Computed values

Within AM05, the (10-10) surface of wurtzite BP [P63mc] (11.0 Å film) is found to have a calculated E_g (direct) of 1.452 eV. Experimentally, BP (F-43m) has a smallest direct gap of 4.25 eV (film, photo- and electroreflectance).

Within r²SCAN, caesium cadmium bromide (CsCdBr3) [#194] is found to have a calculated E_g (direct) of 3.559 eV. As measured, it has an optical gap of 4.1 eV (experimental value quoted from earlier work).